First-principles data

- AlIn4GaTe3Se3, sheet, +0.75% biaxial strain in its plane: r²SCAN harmonic average of the effective mass of holes over crystal directions 2.450 mₑ, E<sub>strain</sub> 0.879 meV/atom, average in-plane stress σ<sub>2D</sub> (+ tensile, − compressive) 0.539 N/m
- monoclinic Cu2GeS3 (Cc), +2% biaxial strain in the (001) plane: GGA-PBEsol volume per atom 18.4 A^3/atom
- palladium: GGA-PBEsol ρ 12.17 g/cm³, mean nearest-neighbor separation 2.738 Å, unit-cell parameter a 3.873 Å, average of the 12 shortest interatomic distances from the Pd site 2.738 Å [expt.: density 12 g/cm³ (at STP), a = 3.89 Å (fcc, 298 K)]
- SnGe5N8 (F-43m), +1.6% uniaxial strain along [001], other dimensions held: GGA-PBE mean nearest-neighbor separation 1.994 Å, shortest Sn nearest-neighbour distance 2.051 Å, longest Sn bond length in the first coordination shell 2.051 Å
- rhombohedral NbSiC<sub>2</sub> (R3m, no. 160), uniaxial strain ε = -0.75% along [1-100]: GGA-PBEsol volume per atom 12.1 A^3/atom
- orthorhombic Gd<sub>2</sub>Mn<sub>3</sub>Ru (Ama2, no. 40): PBE+U highest spin magnetic moment among all atomic sites 6.980 Bohr magnetons
- Si3C2Sn (P3m1), +1.2% biaxial strain in the (0001) plane: PET-OMat-S (machine-learned potential) volume per atom 16.2 A^3/atom
- molybdenum trioxide-II (P2<sub>1</sub>/m, no. 11): HSE06 calculated direct band gap 4.031 eV [expt.: MoO3 (orthorhombic alpha-MoO3, Pnma): smallest direct gap 3.2 eV (nanostructure, diffuse reflectance spectroscopy)]
- HfZr2NbO8 (Pmm2): GGA-PBE formation enthalpy -3.17 eV per atom
- HfTi2V2N5 (R-3m), +1.6% uniaxial strain along [0001], other dimensions held: r²SCAN calculated band gap E<sub>g</sub> 0.00 eV
- orthorhombic lead(II) oxide (Cmce, no. 64): rev-vdW-DF2 unit-cell parameter a 4.935 Å, lattice parameter b 5.143 Å, unit-cell parameter c 12.02 Å, ρ 9.717 g/cm³, mean nearest-neighbor separation 2.253 Å, smallest separation between any lead atom and another atom 2.253 Å [expt.: PbO (phase not stated): density 9.53 g/cm³ (specific gravity; yellow lead oxide, sold as litharge)]
- tetragonal Ba<sub>4</sub>Cr<sub>3</sub>O<sub>10</sub> (I4/mmm, no. 139): PBE+U highest spin magnetic moment among all atomic sites 2.600 Bohr magnetons
- trigonal lithium thiogallate (P-3m1, no. 164), (0001) biaxial strain, ε<sub>∥</sub> = +3%, ε<sub>⊥</sub> = 0: GGA-PBEsol calculated band gap E<sub>g</sub> 1.50 eV [expt.: unstrained LiGaS2 (Pna21): band gap 3.93 eV (300 K, optical absorption)]
- 4H-silicon carbide, P = 9 GPa: GGA-PBEsol unit-cell parameter a 3.040 Å, unit-cell parameter c 9.949 Å, ρ 3.345 g/cm³, mean nearest-neighbor separation 1.861 Å, shortest C nearest-neighbour distance 1.860 Å, longest C bond length in the first coordination shell 1.870 Å [expt.: SiC (4H, P63mc) at ambient pressure: a = 3.073, c = 10.05 Å, density 3.21 g/cm³]
- hexagonal WMo<sub>3</sub>S<sub>8</sub> (P-6m2, no. 187): r²SCAN+rVV10 volume per atom 18.1 A^3/atom
- trigonal lanthanum lutetium oxide (P3m1, no. 156), (0001) plane strained biaxially by +2.4%: MACE-MPA-0 (machine-learned potential) E<sub>strain</sub> 11.85 meV/atom, average of the two in-plane principal stresses (tension taken as positive) 5.189 GPa
- Bi2YAlO6 (P4/mmm): GGA-PBEsol formation enthalpy -1.86 eV per atom
- ilmenite TiFeO3 (R-3), +2% uniaxial strain along [0001]: HSEsol net magnetic moment μ 0.80 μ_B/atom
- monoclinic Sc<sub>5</sub>InN<sub>6</sub> (C2/m, no. 12): MACE-MPA-0+D3(BJ) (machine-learned potential) shear modulus (VRH average) 152.4 GPa, VRH-averaged elastic modulus E 367.0 GPa
- rhombohedral InAlO<sub>3</sub> (R32, no. 155), uniaxial ε_[0001] = +2.25%, ε<sub>⊥</sub> = 0: optB88-vdW (remark: doubtful) harmonic average of the effective mass of holes over crystal directions 1.905 mₑ
- tetragonal NaAu<sub>2</sub>N (P4/mmm, no. 123): RPBE volume per atom 22.9 A^3/atom
- AlGaNAs (Pm): r²SCAN+D3(BJ) DOS within ~0.4 eV of E<sub>F</sub> 0.068 states/eV per atom
- trigonal AlGaP<sub>2</sub> (P3m1, no. 156): r²SCAN+rVV10 incompressibility 91 GPa
- orthorhombic In<sub>2</sub>GaN<sub>2</sub>Sb (Imm2, no. 44): GGA-PBEsol lowest optical phonon frequency at Γ (imaginary shown as negative) 67.30 1/cm
- cubic Ag<sub>2</sub>CoBi (Fm-3m, no. 225): GGA-PBEsol highest spin magnetic moment among all atomic sites 1.517 Bohr magnetons
- Ni4GeSi3 (Pm), +1.6% biaxial strain in the (001) plane: GGA-PBE DOS within ~0.2 eV of E<sub>F</sub> 0.281 states/eV per atom, E<sub>strain</sub> 4.899 meV/atom, average of the two in-plane principal stresses (tension taken as positive) 3.823 GPa
- LuYZrTa (Pmm2), at 4 GPa: PW91 DOS within ~0.2 eV of E<sub>F</sub> 0.977 states/eV per atom, mean Fermi speed 2.559 10⁵ m/s
- orthorhombic iron selenide (Cmme, no. 67), (001) plane strained biaxially by -1.5%: rVV10 volume per atom 19.1 A^3/atom [expt.: unstrained FeSe (P4/nmm): volume 19.68 Å³/atom (293 K, diffraction)]
- trigonal VSnS<sub>4</sub> (P-3m1, no. 164): GGA-PBE net magnetic moment μ 0.17 μ_B/atom
- orthorhombic LaNiGa<sub>2</sub> (Cmmm, no. 65): GGA-PBE longest Ga bond length in the first coordination shell 2.584 Å
- NiAs-type chromium antimonide: r²SCAN volume per atom 21.1 A^3/atom [expt.: volume 19.88 Å³/atom (diffraction)]
- LiIn3 (Pm-3m): r²SCAN shear modulus (VRH average) 12.61 GPa, VRH-averaged elastic modulus E 34.23 GPa, second-order elastic constant C<sub>11</sub> 63.23 GPa, second-order elastic constant C<sub>12</sub> 28.44 GPa, second-order elastic constant C<sub>44</sub> 10.14 GPa, VRH Poisson's ratio 0.357